Simulation summary

PBEsol+DMFT gives GaMnInF₆ [P312] (-1.5% isotropic strain within the (0001) plane) a highest long-lived on-site d-electron moment in the paramagnetic (PM) phase of 4.917 Bohr magnetons and a maximum equal-time d-shell moment of 4.926 Bohr magnetons. MEAM (force field) gives PdCo₅ [P-3m1] (15 GPa) an average volume per atom of 11.1 Å3/atom. r2SCAN meta-GGA predicts that Ca₃Mg₂SrBa₆ [Imm2] has an average volume per atom of 47.9 Å3/atom. r²SCAN+rVV10 predicts that Sn₂Sb₂Te₅ [P-3m1] has a softest optical mode frequency at q = 0 (negative if unstable) of 26.33 1/cm. optB88-vdW predicts that AgLu2AsSe2 [I-4m2] has an elastic constant C13 of 40.78 GPa, an elastic constant C33 of 33.07 GPa, an elastic constant C44 of 7.39 GPa, a ν_VRH of 0.441, a longitudinal sound speed in the polycrystalline material of 2.418 km/s and a polycrystalline shear wave velocity of 0.787 km/s. rev-vdW-DF2 gives CaSr₂BaTe₄ [P2/m] (+1% isotropic strain within the (100) plane) a strain energy per atom of 1.413 meV atom⁻¹ and a mean in-plane stress (negative in compression) of 0.598 GPa. GGA-PBEsol gives 10H-silicon carbide [P3m1] (16 GPa) an average volume per atom of 9.7 Å3/atom. Experiment gives SiC (P3m1) at ambient pressure a volume of 10.34 Å³/atom (diffraction). PET-OMAD-S+D3(BJ) (machine-learned potential) predicts that IBr₃ [P-1] (3 GPa) has a softest optical mode frequency at q = 0 (negative if unstable) of 49.84 1/cm. r2SCAN meta-GGA gives Bi₂ZnCaBa [Cmc2₁] (remark: without LO-TO splitting) a highest-frequency Γ mode without LO–TO splitting of 214 1/cm. GGA-PBEsol predicts that AuSrBa₂ [Amm2] has a D(E) averaged from about 0.2 eV below to about 0.2 eV above EF of 0.993 states/eV per atom, a Fermi velocity averaged over the Fermi surface of 2.481 10⁵ m/s, a G_VRH of 8.89 GPa, a Young's modulus (Voigt–Reuss–Hill average) of 22.63 GPa, a Drude ħω_p (rms average over x, y and z) of 2.301 eV and a ρ × λ (directional average) of 32.37 10⁻¹⁶ Ω m². DD-RSH-CAM predicts that CaO₂ (calcium peroxide) [C2/c] (uniaxial [010] strain of +3%) has a computed smallest valence-to-conduction band gap at the same k-point of 7.998 eV. mBEEF gives InZn₅Ge [P4/mmm] (remark: doubtful: it includes the strain energy of another functional's geometry) a formation energy from the elements of 0.13 eV atom⁻¹. GGA-PBEsol gives Al₃In₂N₂Sb₃ [R3m] an average volume per atom of 22.7 Å3/atom. DFT-LDA predicts that BiSnTe₃ [R-3] has a G_VRH of 15.19 GPa, a Young's modulus (Voigt–Reuss–Hill average) of 38.88 GPa, an elastic constant C11 of 62.06 GPa, an elastic constant C12 of 19.43 GPa, an elastic constant C13 of 19.03 GPa and an elastic constant C33 of 35.12 GPa. vdW-DF3-opt2 gives CuCaTeF [P4/nmm] a softest optical mode frequency at q = 0 (negative if unstable) of 37.77 1/cm. r²SCAN+D3(BJ) predicts that ZrSe₃ (zirconium triselenide) [P2₁/m] (uniaxial [010] strain of -2%) has a strain energy per atom of 3.908 meV atom⁻¹ and a uniaxial normal stress (compression negative) of -2.648 GPa.